{"formula": "Ag3AuHg2O8", "sg": "P-1", "xc": "GGA-PBEsol", "directionally averaged hole effective mass (harmonic mean) [m0]": 2.678}
{"formula": "monoclinic Ga8N2AsP3Sb2", "sg": "C2, monoclinic", "xc": "evGW0@PBEsol", "calculated band-gap energy [eV]": 1.45}
{"formula": "tetragonal CaUSi4", "sg": "I-4m2, tetragonal", "xc": "GGA-PBEsol", "net spin moment [μB/atom]": 0.34}
{"formula": "hexagonal V2CSb", "sg": "P63/mmc, hexagonal", "case": "+4.5% (0001) biaxial strain, out-of-plane dimension fixed", "xc": "r²SCAN", "average distance from each atom to its closest neighbor [Å]": 2.317, "shortest V nearest-neighbour distance [Å]": 2.116, "longest V bond length in the first coordination shell [Å]": 2.116}
{"formula": "C6H10N2O4", "sg": "Ibam", "case": "at 1.5 GPa", "lab value": "C6H10N2O4 (Ibam) at ambient pressure: volume 8.17 Å³/atom (293 K, diffraction)", "xc": "HSE06+D3(BJ)", "volume [Å³/atom]": 7.6}
{"formula": "monoclinic Pd2Pt7AuAg", "sg": "Cm, monoclinic", "xc": "GGA-PBEsol", "volume [Å³/atom]": 15.2}
{"formula": "tetragonal Al2CS", "sg": "I-42d, tetragonal", "xc": "LDA", "remark": "doubtful", "directionally averaged hole effective mass (harmonic mean) [m0]": 0.497}
{"formula": "FeIr4In3", "sg": "P4/mmm", "case": "+2.4% biaxial strain in the (001) plane", "xc": "r²SCAN", "net spin moment [μB/atom]": 0.61}